Calculated properties

crystal  symmetry  case  theory  remark  result  measured
Heusler Co₂TiGa  -  -  BEEF-vdW  -  lattice parameter along the a axis 5.855 Å  a = 5.85 Å
kagome metal CsTi₃Bi₅  -  -  vdW-DF3-opt2  -  lattice parameter along the a axis 5.780 Å; lattice constant c 9.375 Å  -
Fe₂BP₃O₁₂  P6₃/m  -  HSE06+D3  -  calculated E_gap 4.18 eV  -
K₄Nb₆O₁₇  Pna2₁  single point on the r2SCAN geometry  r²SCAN with independent particles and HSE06's gap, where absorption reaches 1 per μm  -  calculated optical (excitonic) gap 4.56 eV  band gap 3.3 eV
epsilon-FeSi  P2₁3  -  vdW-DF-cx  without LO-TO splitting  highest Γ-point phonon frequency 477 1/cm  highest zone-centre phonon 454 cm⁻¹ (cubic B20, single crystal, 4 K, far-infrared reflectivity)
CaAlSiN₃  Cc  -  HSEsol  -  calculated E_gap 4.67 eV  CaAlSiN3 (orthorhombic, Cmc21): band gap 4.91 eV
Co2Si  Pnma  -  r²SCAN+rVV10  -  binding energy per atom relative to free atoms 5.27 eV/atom  -
Cs₂HgSe₂  Pbam  -  HSE  -  calculated E_gap 2.77 eV  band gap 2.9 eV (powder, diffuse reflectance)
tetragonal FeTe  P4/nmm  -  vdW-DF3-opt2  -  total magnetic moment per atom 1.00 μ_B/atom  -
orthorhombic PdSe₂  -  -  vdW-DF3-opt2  -  enthalpy of formation -0.28 eV/atom  -
HgCl2  Pnma  -  HSE  it relaxed far from the starting structure  lattice parameter along the a axis 13.927 Å; lattice parameter b 6.591 Å; lattice constant c 4.243 Å  a = 12.735, b = 5.963, c = 4.325 Å (diffraction, on the paper's own axes)
zinc-blende ZnS  F-43m  -  LAK  -  C33 105 GPa; C44 47.2 GPa; C66 47.2 GPa  C44 46.13 GPa (single crystal, 300 K)
Pb5Ge3O11  P3  -  BEEF-vdW  -  C33 65.6 GPa; C44 16.8 GPa; C66 18.7 GPa  C33 94.2 GPa (298 K, ultrasonic), C44 22.3 GPa (298 K, ultrasonic), C66 21.3 GPa (298 K, ultrasonic pulse superposition)
wurtzite InN  -  -  vdW-DF3-opt2  without LO-TO splitting  highest Γ-point phonon frequency 552 1/cm  InN (F-43m): highest zone-centre phonon 457 cm⁻¹ (film, Raman scattering)
Yb₂Ti₂O₇  Fd-3m  -  r²SCAN0  -  bulk modulus B_0 224 GPa  bulk modulus 219 GPa (high-pressure X-ray diffraction)
cubic BaZrO₃  Pm-3m  -  revPBE+D3  -  low-frequency dielectric constant 68.3  static permittivity 43 (perovskite, 298 K)
tetragonal PdS  -  -  r²SCAN+D3  -  calculated E_gap 0.18 eV  band gap 1.6 eV
rock-salt NaF  Fm-3m  -  revTPSS  -  long-wavelength transverse optical (TO) phonon frequency 232 1/cm  zone-centre TO phonon 239 cm⁻¹ (table mostly at 300 K)
ZrI₃  Pmmn  -  rVV10  -  enthalpy of formation -0.92 eV/atom  ZrI3 (phase not stated): formation enthalpy -397.48 kJ/mol (298 K)
USi₂  I4₁/amd  -  PET-OMATPES (a learned potential that was trained on r²SCAN), at its own relaxed structure and not DFT's  -  enthalpy of formation -0.38 eV/atom  formation enthalpy -0.4425 eV/atom (tellurium reaction calorimetry)
niningerite (MgS)  -  single point on the r2SCAN geometry  r²SCAN with independent particles and G0W0's gap, at long wavelengths  -  index of refraction 2.16; birefringence magnitude 0.000  refractive index 2.268 (at 589 nm, 298 K)
NaCl-type CaTe  -  -  revPBE  -  bulk modulus B_0 34 GPa  bulk modulus 41.8 GPa (rocksalt)
empressite (AgTe)  -  structure relaxed with r2SCAN+rVV10  G0W0@r²SCAN  -  calculated E_gap 0.77 eV  band gap 0.73 eV (orthorhombic)
tetragonal Mn2B  I4/mcm  -  RPBE  -  volume per atom 9.1 Å³ per atom  volume 9.29 Å³/atom (diffraction)